Computed values

1. Ba4GaTaO8 [Cmmm], S substituting for O (next to 1 Ga and 1 Ta), 1 in 24: HSE06 computed widest band gap in the vicinity of the Fermi level 4.406 eV, computed E_gap (HOMO-LUMO) 4.406 eV
2. CdZnSSe [Pmm2], neutral Zn vacancy (site 3 of 3), 24-atom cell: r2SCAN+D3(BJ)-ATM computed widest band gap in the vicinity of the Fermi level 1.580 eV, computed E_gap (HOMO-LUMO) 0.000 eV; vs observed: Cd0.5Zn0.5S0.5Se0.5 (wurtzite, P63mc): band gap = 2.45 eV (film, 300 K, optical transmission)
3. β-Al2TiO5, Ca replacing Ti (CaTi), sublattice concentration 1/6: HSE06 computed widest band gap in the vicinity of the Fermi level 4.286 eV, computed E_gap (HOMO-LUMO) 4.286 eV
4. KRhO2 [R-3m], N replacing O (NO), dopant: N, 7.14%: LDA (remark: doubtful) computed widest band gap in the vicinity of the Fermi level 0.720 eV
5. Ga5Al3N8 [R3m]: HSE12 computed widest band gap in the vicinity of the Fermi level 3.951 eV, computed E_gap (HOMO-LUMO) 3.951 eV
6. MnC6N6H8O2 [C2/m]: GAM computed widest band gap in the vicinity of the Fermi level 3.060 eV, computed E_gap (HOMO-LUMO) 3.060 eV
7. GeSb2Te4 [R3m], Si replacing Te (SiTe) (next to 6 Sb), sublattice concentration 1/28: HSE06 (remark: doubtful) computed widest band gap in the vicinity of the Fermi level 0.384 eV
8. Hf3S2Se2Te2 [C2], neutral S-on-Te antisite, 27-atom cell: HSE03 computed widest band gap in the vicinity of the Fermi level 0.818 eV, computed E_gap (HOMO-LUMO) 0.818 eV